r2SCAN+D3(BJ)-ATM run on AgAlCd₂Te₄ [I4̄2m] finished: hole conductivity effective mass (directional harmonic mean) = 0.328 mₑ
optPBE-vdW run on Cd₃S₄TeZn₂ [Imm2] (remark: doubtful: the gap is so narrow that the bands may be inverted) finished: effective mass of electrons = 0.09 mₑ
hybrid DFT (HSE06) run on monoclinic Cu₂GeS₃ [Cc], +1.5% biaxial strain parallel to (010), zero out-of-plane strain finished: calculated VBM–CBM gap = 1.24 eV; vs measured: unstrained Cu2GeS3 (Cc): band gap 1.65 eV (powder, 295 K, quantum-efficiency edge)
HSE06+D3(BJ) run on Mo₂S₃Te [Pm] finished: calculated VBM–CBM gap = 1.07 eV
r2SCAN-L run on MgN₂Zr [R3̄m] finished: atomic volume = 11.4 Å³/atom
DFT-PBEsol run on CaIrP [P6̄m2] (remark: doubtful) finished: c-axis resistivity–mean free path product = 32.83 10⁻¹⁶ Ω m²
DFT-PBEsol run on CaLaRh₂ [Fm3̄m] finished: B_0 = 90 GPa
DFT-PBEsol run on AlGaInN₃ [Cm] (remark: doubtful) finished: static ε_r = 10.9
OFR2 run on beta-Ag₂CdI₄ [I4̄2m], +1.2% (100) biaxial strain finished: atomic volume = 36.5 Å³/atom
DFT-PBEsol run on Al₃MoY₂ [R3̄m] finished: elastic tensor component C33 = 192.9 GPa, elastic tensor component C44 = 68.34 GPa, intraband plasma frequency ω_p (isotropic average) = 3.193 eV, unscreened plasma energy in the basal plane = 3.122 eV, unscreened plasma frequency along c = 3.332 eV, mean ρ_0 × λ over crystal directions = 17.31 10⁻¹⁶ Ω m²
r2SCAN+D3(BJ) run on Cl₅Cs₂ISn [I4mm] finished: hole conductivity effective mass (directional harmonic mean) = 1.088 mₑ
G0W0+BSE run on CClN [Pmmn], P = 6 GPa finished: ground-state direct-exciton binding energy = 2.426 eV, optical gap (lowest bright exciton) = 7.045 eV, refractive index at λ = 589 nm from the Bethe–Salpeter equation = 1.810
rVV10 run on InGa2AlP4 [I-42m] finished: ΔE_f = -0.43 eV/atom
rVV10 run on Cu₂Mg₃O₆Zn [Pm] finished: density of states N(E) averaged over approximately E_F ± 0.4 eV = 0.154 states/eV per atom
DFT-PBEsol run on AlCd₂ [P6̄2m] finished: ΔE_f = 0.14 eV/atom
DFT (r2SCAN) run on BaS₂ [Immm], +1.2% (010) biaxial strain finished: ΔE vs. the undeformed cell = 1.520 meV atom⁻¹, direction-averaged in-plane stress σ_ip (positive for tension) = 0.722 GPa